PET-OMat-S (machine-learned potential) gives a sheet of ZrBr (R-3m) (1 layer) (remark: doubtful: it includes the strain energy of another functional's geometry) a formation energy of -1.13 eV atom⁻¹. DFT (r2SCAN) gives ordered Si0.5Sn0.125Ge0.375 (P-43m, No. 215) a formation energy of 0.08 eV atom⁻¹. MACE-MPA-0 (machine-learned potential) predicts that Ba2SrPbTi4O12 (Cm, No. 8) has a formation energy of -3.06 eV atom⁻¹. DFT (r2SCAN) gives a nanosheet of BiSbTe3 (P21/m, No. 11) (layer count 1) (remark: doubtful: it includes the strain energy of another functional's geometry) a formation energy of -0.18 eV atom⁻¹. WC predicts that InGaAlN3 (P3m1) (remark: doubtful: it includes the strain energy of another functional's geometry) has a formation energy of -0.62 eV atom⁻¹. Measurements on Bi2Se3 (R-3m) find a formation enthalpy of -140.2 kJ/mol. PET-MAD-S 1.6 (machine-learned potential) predicts that rhombohedral Bi2Se3 (R-3m) (remark: doubtful: it includes the strain energy of another functional's geometry) has a formation energy of -0.43 eV atom⁻¹. PET-OMAD-S (machine-learned potential) gives ordered NbAs0.5P0.5 (Imm2, No. 44) a formation energy of -0.92 eV atom⁻¹. DFT-LDA gives SnGe (P63mc) a formation energy of 0.04 eV atom⁻¹. PBE+D3 predicts that BaSeS (Cc, No. 9) (remark: doubtful: it includes the strain energy of another functional's geometry) has a formation energy of -1.47 eV atom⁻¹. PET-MAD-S 1.6+D3(BJ) (machine-learned potential) gives a nanosheet of BiIn2SbTe6 (Cm, No. 8) (layer count 1) a formation energy of -0.25 eV atom⁻¹. revPBE predicts that SrPtAs (P63/mmc, No. 194) (remark: doubtful: it includes the strain energy of another functional's geometry) has a formation energy of -1.02 eV atom⁻¹. Measurements on Y2Zn17 (R-3m) find a formation enthalpy of -0.291 eV/atom (298 K, Zn vapour pressure). AM05 gives Y2Zn17 (R-3m) a formation energy of -0.28 eV atom⁻¹. PET-OMat-S (machine-learned potential) gives TaVP2 (Imm2) a formation energy of -0.83 eV atom⁻¹. PET-MAD-S 1.6 (machine-learned potential) gives Ru2Rh (C2/c) a formation energy of 0.01 eV atom⁻¹. DFT (PBEsol) predicts that ordered Hf0.5Ti1.5N (Pmn21, No. 31) has a formation energy of -1.45 eV atom⁻¹. DFT (PBEsol) gives W3Ta2MoB2P2 (Pm) a formation energy of -0.41 eV atom⁻¹. r2SCAN+D3(BJ)-ATM predicts that ZrGe2Si3O12 (P1, No. 1) (remark: doubtful: it includes the strain energy of another functional's geometry) has a formation energy of -2.67 eV atom⁻¹. PET-MAD-S 1.6+D3(BJ) (machine-learned potential) gives BiSbS3 (Pnma, No. 62) a formation energy of -0.46 eV atom⁻¹. DFT (PBE) gives WGeSi (Cmcm, No. 63) a formation energy of -0.10 eV atom⁻¹. PBE+D4 predicts that AgCuAl2O4 (P-6m2, No. 187) (remark: doubtful: it includes the strain energy of another functional's geometry) has a formation energy of -2.10 eV atom⁻¹. PET-MAD-S 1.6 (machine-learned potential) gives SnPt2Se6 (C2/m, No. 12) (remark: doubtful: it includes the strain energy of another functional's geometry) a formation energy of -0.42 eV atom⁻¹. LAK predicts that Pb4Sn2Se4TeS (Amm2) (remark: doubtful: it includes the strain energy of another functional's geometry) has a formation energy of -0.48 eV atom⁻¹. DFT-LDA gives MgZn2O3 (Cm, No. 8) a formation energy of -2.26 eV atom⁻¹. In the lab, LaI3 (Cmcm) shows a formation enthalpy of -699 kJ/mol, or -1.81 eV/atom (298 K). PBE+D3(BJ) predicts that lanthanum iodide (R-3, No. 148) has a formation energy of -1.82 eV atom⁻¹.